Crystal, Space group, System, Method, Remark, Result, measured
ordered SnS1.5Se0.5, -, isolated sheet, GGA-PBE, doubtful, ionization energy 6.5 eV, -
FeZrSr2O6, "Fm-3m, #225", "+1.6% strain along [110], no Poisson relaxation", GGA-PBE, -, net spin moment 0.2 Bohr magnetons per atom, -
La4AgCoO8, Cmmm, -, PBE+U, -, net spin moment 0.0 Bohr magnetons per atom, -
α′-FeCo, -, under 3 GPa pressure, LDA, -, atomic volume 10 Å^3/atom, FeCo (Pm-3m) at ambient pressure: volume = 11.66 Å³/atom (diffraction)
ordered Hf0.75Zr0.25O2, "P-4m2, #115", -, SevenNet-0 (machine-learned potential), -, ΔH_f -3.5 eV/atom, -
CdSnSe2, -, "isolated sheet, uniaxial ε = +3% along the shortest lattice translation", HSE06@PBE, doubtful, CBM depth below vacuum 4.1 eV, -
Mg4AgAs3, "P-6m2, #187", -, r²SCAN, -, DOS near E_F (about ±0.2 eV) 0.167 states/eV per atom, -
Ga3Nd, "Pm-3m, #221", -1.6% equibiaxial strain in (001), PET-OMat-S (machine-learned potential), -, atomic volume 21 Å^3/atom, -
SnMnCaO4, "Imma, #74", -, GGA-PBE, -, atomic volume 14 Å^3/atom, -
Al3NiRhRu, "P4mm, #99", -, r²SCAN, -, DOS near E_F (about ±0.2 eV) 0.261 states/eV per atom, -
AgPF4, Cmmm, -, PET-MAD-S 1.6 (machine-learned potential), -, atomic volume 15 Å^3/atom, -
AgCuAl2, P-6m2, -0.5% biaxial strain in the (0001) plane, r²SCAN, -, DOS near E_F (about ±0.2 eV) 0.215 states/eV per atom; E_strain 0.588 meV atom⁻¹; mean in-plane stress σ_∥ (positive = tensile) -1.209 GPa, -